ZrMn6Ge6 (P6/mmm): calculated and measured properties

### Lattice constant a
| source | value | notes |
|---|---|---|
| PBE | 5.122 Å | calculated |
| PBEsol | 5.047 Å | calculated |
| expt. | 5.155 Å | powder, X-ray diffraction |
| expt. | 5.142 Å | 300 K, neutron powder diffraction |

### Volume
| source | value | notes |
|---|---|---|
| PBEsol | 13.59 Å³/atom | calculated |
| PBE | 14.22 Å³/atom | calculated |
| r2SCAN | 14.14 Å³/atom | calculated |
| PET-OMat-S (machine-learned potential) | 14.2 Å³/atom | calculated |
| expt. | 14.27 Å³/atom | diffraction |

### Lattice constant c
| source | value | notes |
|---|---|---|
| PBE | 8.136 Å | calculated |
| PBEsol | 8.01 Å | calculated |
| expt. | 8.126 Å | powder, X-ray diffraction |